First-principles data

## intermetallic LaIrAuGa2 in P4/nmm, No. 129
HSE06 results
near-Fermi-level density of states (DOS, window half-width ≈ 0.2 eV): 0.531 states/eV per atom

## Sc4CN in C2/m, No. 12
r2SCAN results
minimum interatomic distance: 2.245 Å

## K2TlBr3 (potassium thallium bromide) in Immm, No. 71, (010) surface, t_film = 13.1 Å
HSE06 results
conduction band minimum below the vacuum level: 1.38 eV

## intermetallic Hf5Nb3In4 in Cm, No. 8
HSE06 results
theoretical energy gap: 0.00 eV

## YSc4N5 (yttrium scandium nitride) in I4/m, No. 87, (100) surface, t_film = 7.2 Å
PBEsol results
conduction band minimum below the vacuum level: 2.95 eV

## (10-10) intermetallic Nb2CoAl3 surface in P63/mmc, No. 194, t_film = 13.3 Å
PBEsol results
near-Fermi-level density of states (DOS, window half-width ≈ 0.2 eV): 0.638 states/eV per atom

## Ti2ZnN MAX phase, Mo on the Ti site, sublattice concentration 1/16
PBEsol results
near-Fermi-level density of states (DOS, window half-width ≈ 0.4 eV): 0.536 states/eV per atom

## CaMg2PBi in P3m1, No. 156
PBEsol results
cell volume per atom: 25.1 Å³/atom

## intermetallic AuSn4, (001)-oriented slab, thickness of about 10 Å, with substitution of the outermost Sn by In
optB86b-vdW results
near-Fermi-level density of states (DOS, window half-width ≈ 0.2 eV): 0.531 states/eV per atom

## Li3H3N2 in Pm, No. 6, neutral H vacancy (site 1 of 2), supercell of 32 atoms
r²SCANh results
theoretical max. energy gap near EF: 2.155 eV
theoretical highest occupied to lowest unoccupied eigenvalue gap: 0.000 eV
total spin magnetic moment of the cell: 1 μ_B
highest spin moment of any atom: 0.568 μ_B

## NiGaO3 (nickel gallium oxide), (001)-oriented slab, thickness ≈ 9 Å, indexed as {0001} in the underlying hexagonal cell
r2SCAN results
highest spin moment of any atom: 1.642 μ_B

## CuZnAs (copper zinc arsenide) in Cmc21, No. 36
r2SCAN results
length of lattice vector a: 4.146 Å
b-axis length: 7.181 Å
c-axis length: 7.148 Å

## In2Ga2Al3Sb7 (indium gallium aluminum antimonide) in P1, No. 1, Si on the Sb site (site 3 of 7), sublattice concentration 1/14
HSE06 results
theoretical max. energy gap near EF: 1.104 eV
theoretical highest occupied to lowest unoccupied eigenvalue gap: 0.000 eV

## SrYAuSe3 (strontium yttrium gold selenide) in P21/m, No. 11, (010) surface, t_film = 8.2 Å
HSE06 results
valence band maximum below the vacuum level: 6.19 eV

## wurtzite-derived magnesium germanium nitride, Bi on the Mg site, with 12.5% bismuth
r²SCAN+rVV10 results
theoretical max. energy gap near EF: 1.156 eV
theoretical highest occupied to lowest unoccupied eigenvalue gap: 0.681 eV
lab value: MgGeN2 (Pna21): band gap 4.28 eV (film, optical transmittance)

## La3Pt9ZnB2 (lanthanum platinum zinc boride) in P-3m1, No. 164, C on the B site, sublattice concentration 1/4
MACE-MPA-0 (machine-learned potential) results
substitution energy E_sub: 2.48 eV

## W3CrB4 in P1, C substituting for B (site 4 of 4), 1 in 16
HSEsol+SOC results
near-Fermi-level density of states (DOS, window half-width ≈ 0.4 eV): 0.306 states/eV per atom

## CsHg2GaSe4 (cesium mercury gallium selenide) in I222, No. 23, (010) surface, t_film = 12.4 Å
LDA results
valence band maximum below the vacuum level: 5.49 eV

## WMo2S5Te in Cm, No. 8, two-dimensional structure, 1 ML
vdW-DF-cx results
theoretical minimum direct band gap: 1.607 eV

## TiMo2Si2Ge4 in C2
HSE06 results
theoretical energy gap: 0.00 eV

## (11-20) CaAlAsO surface in P63mc, No. 186, t_film = 9.7 Å
r2SCAN results
conduction band minimum below the vacuum level: 2.28 eV

## ordered Sn0.5Si3.5C in Cm, No. 8, neutral Si vacancy (site 4 of 7), 30-atom cell, μi = μi(pure element)
PBEsol results
remark: doubtful: a missing or small moment may come from starting with too little spin, or none
defect formation enthalpy ΔHf: 3.29 eV

## intermetallic RhNiCu2 in I-4m2, No. 119
PBEsol results
lowest optical phonon frequency at Γ (imaginary shown as negative): 164.9 cm⁻¹

## (110) intermetallic Ti4NiZn surface in P4/mmm, No. 123, t_film = 6.3 Å
r²SCAN+rVV10 results
remark: doubtful: it includes the strain energy of another functional's geometry
surface energy per unit area: 2.14 J/m2

## CrPd9Ag2 in P4/mmm, Cd substituting for Pd (site 1 of 4), 1 in 18
HISS results
remark: not the ground state; doubtful
total spin magnetic moment of the cell: 5.24 μ_B

## PdPbF6 in R-3
RS-DDH results
theoretical max. energy gap near EF: 4.208 eV
theoretical highest occupied to lowest unoccupied eigenvalue gap: 4.208 eV

## intermetallic LaAuGa5 in P4/mmm, No. 123
r2SCAN results
length of lattice vector a: 4.519 Å
c-axis length: 7.038 Å

## B2Al3N5 in Imm2, No. 44
MS-B86bl results
remark: doubtful
harmonic average of the effective mass of holes over crystal directions: 0.792 m_0

## (110) intermetallic Au2AgZn surface in P4/mmm, No. 123, t_film = 6.3 Å
BEEF-vdW results
remark: doubtful
near-Fermi-level density of states (DOS, window half-width ≈ 0.2 eV): 0.282 states/eV per atom

## TiVMo2N4 (titanium vanadium molybdenum nitride) in P-6m2, No. 187, (11-20) surface, t_film = 4.2 Å
r²SCAN+SOC results
surface energy per unit area: 2.81 J/m2

## intermetallic TiTaNb3 in P-1, No. 2, neutral Ti antisite on the Nb site (next to 4 Nb, 2 Ta and 2 Ti), supercell of 30 atoms
PBEsol results
near-Fermi-level density of states (DOS, window half-width ≈ 0.4 eV): 1.440 states/eV per atom

## (11-20) ordered Rb2Se0.5Te0.5 surface in R-3m, No. 166, t_film = 11.6 Å
TM results
conduction band minimum below the vacuum level: 1.84 eV